Calculated properties

When monoclinic SnHfSi2O8 (P2/m, #10) (ordering with Pm symmetry, 67% of pairs unlike) is calculated with MACE-MPA-0 (machine-learned potential), the mean atomic volume is 10 Å³/atom.
We ran PET-MAD-S 1.6 (machine-learned potential) on tetragonal InCuSn (I4/mmm, #139) and found that its lowest optical-branch frequency at the BZ center (negative for an imaginary mode) is -59.71 cm⁻¹.
When tetragonal VFe2Co (P4/mmm, #123) (+1.5% [100] uniaxial strain) is calculated with GGA-PBEsol (remark: doubtful), the mean atomic volume is 11 Å³/atom.
We ran GW (G₀W₀@PBEsol) on 4H-carborundum ((11-20) biaxial strain, ε∥ = +2%, ε⊥ = 0) and found that its calculated minimum direct band gap is 4.106 eV. In the lab, unstrained SiC (cubic, F-43m) shows a smallest direct gap of 6.0 eV (300 K).
When wolfram is calculated with r²SCAN, the c44 is 146.7 GPa, the Poisson's ratio from the Hill-averaged bulk and shear moduli is 0.292, the speed of sound (longitudinal, polycrystalline) is 5.291 km/s, the S-wave velocity of the polycrystalline material is 2.868 km/s and the θD from the mean sound velocity is 380.3 K. Experiment gives it a C44 of 151 GPa (bcc, single crystal, 298 K), a Poisson's ratio of 0.28 (polycrystal, 295 K), a longitudinal speed of sound of 5221 m/s (293 K), a transverse speed of sound of 2887 m/s, or 2.887 km/s (293 K, annealed) and a Debye temperature of 400 K (calorimetric, low-temperature limit).
When orthorhombic Zr3Nb3Ga2 (Pmm2, #25) is calculated with r²SCAN, the DOS near EF (about ±0.2 eV) is 1.143 states/eV per atom.
We ran GGA-PBE on Li2AgAuPd2O4 (Pmm2) (-1% biaxial strain in the (100) plane) and found that its calculated minimum direct band gap is 0.686 eV.
We ran PBE+D3(BJ) on Zn3SSe2 (P3m1) (+1% uniaxial strain along [1-100]) and found that its electron band mass is 0.13 m0.
When tetragonal Sr2NiCoO6 (P4/mmm, #123) (under biaxial strain of -1.2% in the (100) plane) is calculated with PET-OMat-S (machine-learned potential), the mean atomic volume is 12 Å³/atom.
We ran GGA-PBE on monoclinic Ga2AlAs3 (Cm, #8) and found that its mean atomic volume is 24 Å³/atom.
We ran MS2 on tetragonal Cd2ZnSe3 (I-4m2, #119) and found that its formation energy from the elements is -0.6 eV per atom.
We ran r²SCAN on InAl2As3 (P3m1) (-3% biaxial strain in the (0001) plane) and found that its E_strained − E_unstrained is 22.33 meV atom⁻¹ and its avg. in-plane stress (+ = tension) is -5.030 GPa.
We ran GGA-PBEsol on tetragonal Sr2FeTaO6 (P4/mmm, #123) (+0.8% [100] uniaxial strain) (remark: doubtful) and found that its mean atomic volume is 12 Å³/atom. When unstrained Sr2FeTaO6 (P21/c) is measured, the volume is 12.57 Å³/atom (diffraction).
When tetragonal MnPdPtCo (P4mm, #99) is calculated with GGA-PBEsol, the calculated band gap is 0.0 eV.
We ran DFT-LDA on monoclinic W3Co3SnGeSi2 (Pm, #6) (remark: doubtful: it includes the strain energy of another functional's geometry) and found that its formation energy from the elements is 0.0 eV per atom.
When a sheet of Bi2Al2As3Br3 is calculated with r²SCAN+rVV10 (remark: doubtful), the ionisation energy is 5.4 eV.
When cubic FeCr2Se4 (Fd-3m, #227) (lattice fixed to that of FeCr2S4) is calculated with GGA-PBEsol, the DOS near EF (about ±0.4 eV) is 0.646 states/eV per atom, the spin polarization ratio near the Fermi energy is 53.40 % and the maximum spin magnetic moment on a single atom is 2.193 Bohr magnetons. In experiments on unstrained FeCr2Se4 (monoclinic, C2/m), the ordered moment is 3.4 μB (for Fe, neutron diffraction).
When InGaAlSb3 (Cm) is calculated with GGA-PBE, the volumetric mass density is 4.963 g/cm³, the average nearest-neighbor distance is 2.722 Å, the lattice constant a is 16.66 Å, the unit-cell parameter b is 4.485 Å, the cell parameter along the c axis is 10.74 Å and the β (conventional cell) is 105.9 degrees.
When LiCa3MgB3N6 (R-3m) (+2.4% biaxial strain in the (0001) plane) is calculated with r²SCAN+D3(BJ)-ATM, the calculated band gap is 2.5 eV.
When orthorhombic TiSnSe4 (Imma, #74) (under biaxial strain of -1.5% in the (001) plane) is calculated with GGA-PBE, the calculated band gap is 0.0 eV.
We ran rSCAN on PdAuSn8 (C222) (-1.5% biaxial strain in the (001) plane) and found that its DOS near EF (about ±0.2 eV) is 0.355 states/eV per atom.
When a sheet of Bi3SbSe6 is calculated with GGA-PBEsol, the E_vac − E_CBM is 5.0 eV.
When NiPd (R-3m) is calculated with PW91, the total magnetic moment per atom is 0.5 μB per atom.
We ran GGA-PBEsol on tetragonal Fe4CoNi3 (I4/mmm, #139) and found that its formation energy from the elements is 0.0 eV per atom.